First-principles data

rock-salt titanium monocarbide
functional: vdW-DF3-opt2
effective isotropic shear modulus μ: 187 GPa
tensile modulus (isotropic): 454 GPa
effective isotropic Poisson ratio: 0.211
C$_{11}$: 546 GPa
C$_{12}$: 119 GPa
C$_{13}$: 119 GPa
experiment: shear modulus 186 GPa (single crystal, 298 K), Young's modulus 451 GPa (NaCl type, 298 K), Poisson's ratio 0.19 (bulk value), C11 500 GPa, C12 113 GPa

EuTiO3 (Pm-3m)
functional: vdW-DF2
effective isotropic shear modulus μ: 94.7 GPa
tensile modulus (isotropic): 238 GPa
effective isotropic Poisson ratio: 0.260
C$_{11}$: 297 GPa
C$_{12}$: 99.8 GPa
C$_{13}$: 99.8 GPa
experiment: Young's modulus 280 GPa (from the resonant ultrasound elastic moduli of Li et al.), C11 307.2 GPa (cubic perovskite, single crystal, 288 K, resonant ultrasound spectroscopy), C12 107.1 GPa (at 288 K, by resonant ultrasound spectroscopy, on a single crystal)

chalcopyrite ZGP (I$\bar{4}$2d, No. 122)
functional: MS2
effective isotropic shear modulus μ: 55.1 GPa
tensile modulus (isotropic): 137 GPa
effective isotropic Poisson ratio: 0.242
C$_{11}$: 139 GPa
C$_{12}$: 61.9 GPa
C$_{13}$: 63.7 GPa

EuO (europium(II) oxide) (Fm$\bar{3}$m, No. 225)
functional: AM05
effective isotropic shear modulus μ: 70.0 GPa
tensile modulus (isotropic): 173 GPa
effective isotropic Poisson ratio: 0.234
C$_{11}$: 229 GPa
C$_{12}$: 47.7 GPa
C$_{13}$: 47.7 GPa
experiment: C11 190 GPa (ultrasonic velocity), C12 42.5 GPa (single crystal, 78 K, ultrasonic velocities)

BaZnF4 (Cmc21)
functional: r²SCAN+D3
effective isotropic shear modulus μ: 28.1 GPa
tensile modulus (isotropic): 73.2 GPa
effective isotropic Poisson ratio: 0.304
C$_{11}$: 143 GPa
C$_{12}$: 44.8 GPa
C$_{13}$: 67.9 GPa

Ca$_2$N (dicalcium nitride) (R$\bar{3}$m, No. 166)
functional: MS2
effective isotropic shear modulus μ: 16.5 GPa
tensile modulus (isotropic): 42.9 GPa
effective isotropic Poisson ratio: 0.304
C$_{11}$: 108 GPa
C$_{12}$: 29.0 GPa
C$_{13}$: 5.7 GPa

rock-salt CaTe (Fm-3m)
functional: r²SCANh
effective isotropic shear modulus μ: 26.7 GPa
tensile modulus (isotropic): 65.7 GPa
effective isotropic Poisson ratio: 0.228
C$_{11}$: 90.8 GPa
C$_{12}$: 15.0 GPa
C$_{13}$: 15.0 GPa

α-antimony(III) telluride
functional: PBE0
effective isotropic shear modulus μ: 10.3 GPa
tensile modulus (isotropic): 25.5 GPa
effective isotropic Poisson ratio: 0.236
C$_{11}$: 67.1 GPa
C$_{12}$: 17.3 GPa
C$_{13}$: 6.4 GPa
experiment: shear modulus 18 GPa (polycrystal, 300 K, resonant ultrasound), Young's modulus 45 GPa (polycrystal, 300 K, resonant ultrasound)

Sr(NO3)2 (Pa-3)
functional: SCAN
effective isotropic shear modulus μ: 14.3 GPa
tensile modulus (isotropic): 38.3 GPa
effective isotropic Poisson ratio: 0.340
C$_{11}$: 51.1 GPa
C$_{12}$: 34.4 GPa
C$_{13}$: 34.4 GPa
experiment: shear modulus 11.5 GPa (293 K, Hill average of single-crystal elastic constants), Young's modulus 36 GPa (298 K, Hill average of single-crystal elastic constants), Poisson's ratio 0.302 (298 K, Hill average of single-crystal elastic constants), C11 42.55 GPa (293 K, ultrasonic), C12 29.2 GPa (at 293 K)

zinc-blende mercuric telluride
functional: vdW-DF3-opt2
effective isotropic shear modulus μ: 12.0 GPa
tensile modulus (isotropic): 32.7 GPa
effective isotropic Poisson ratio: 0.358
C$_{11}$: 47.1 GPa
C$_{12}$: 34.0 GPa
C$_{13}$: 34.0 GPa
experiment: shear modulus 14.7 GPa, Young's modulus 39.4 GPa (290 K, Hill average from single-crystal stiffnesses), Poisson's ratio 0.35 (290 K, Hill average from single-crystal stiffnesses), C11 53.86 GPa (single crystal, 290 K, ultrasonic), C12 41.5 GPa

skutterudite CeOs$_4$P$_{12}$
functional: revPBE
effective isotropic shear modulus μ: 118 GPa
tensile modulus (isotropic): 287 GPa
effective isotropic Poisson ratio: 0.219
C$_{11}$: 332 GPa
C$_{12}$: 89.8 GPa
C$_{13}$: 89.8 GPa

CoF$_2$ (cobalt fluoride) (P4$_2$/mnm, No. 136)
functional: BEEF-vdW
effective isotropic shear modulus μ: 31.3 GPa
tensile modulus (isotropic): 84.4 GPa
effective isotropic Poisson ratio: 0.348
C$_{11}$: 107 GPa
C$_{12}$: 86.9 GPa
C$_{13}$: 72.4 GPa
experiment: shear modulus 39.2 GPa (single crystal, Voigt-Reuss-Hill average of measured single-crystal constants), Poisson's ratio 0.347 (rutile, 298 K, Hill average from single-crystal elastic constants, ultrasonic pulse)

Mo2N (I41/amd)
functional: r²SCANh
effective isotropic shear modulus μ: 97.0 GPa
tensile modulus (isotropic): 265 GPa
effective isotropic Poisson ratio: 0.367
C$_{11}$: 584 GPa
C$_{12}$: 162 GPa
C$_{13}$: 270 GPa
experiment: Mo2N (fcc, Fm-3m): Young's modulus 401 GPa (film, nanoindentation)

B2 cesium bromide
functional: BEEF-vdW
effective isotropic shear modulus μ: 6.18 GPa
tensile modulus (isotropic): 15.6 GPa
effective isotropic Poisson ratio: 0.263
C$_{11}$: 25.2 GPa
C$_{12}$: 3.9 GPa
C$_{13}$: 3.9 GPa
experiment: shear modulus 9 GPa (polycrystal, 260 K, Hill average computed from single-crystal elastic constants), Young's modulus 22.7 GPa (polycrystal, 260 K, Hill average computed from single-crystal elastic constants), Poisson's ratio 0.257 (polycrystal, 300 K, Hill average computed from single-crystal elastic constants), C11 30.63 GPa (CsCl type, single crystal, 298 K), C12 7.8 GPa (single crystal, 298 K, adiabatic)

alpha-copper indium diselenide
functional: PBE0
effective isotropic shear modulus μ: 23.9 GPa
tensile modulus (isotropic): 63.1 GPa
effective isotropic Poisson ratio: 0.319
C$_{11}$: 76.1 GPa
C$_{12}$: 47.8 GPa
C$_{13}$: 48.8 GPa
experiment: shear modulus 21.81 GPa (polycrystal, 295 K, from pulse-echo speeds of sound), Young's modulus 68.8 GPa (chalcopyrite, ultrasound), Poisson's ratio 0.35 (polycrystal, 295 K, from pulse-echo speeds of sound)

LiN3 (C2/m)
functional: r²SCAN+D3
effective isotropic shear modulus μ: 19.8 GPa
tensile modulus (isotropic): 51.3 GPa
effective isotropic Poisson ratio: 0.295
C$_{11}$: 78.8 GPa
C$_{12}$: 21.8 GPa
C$_{13}$: 17.3 GPa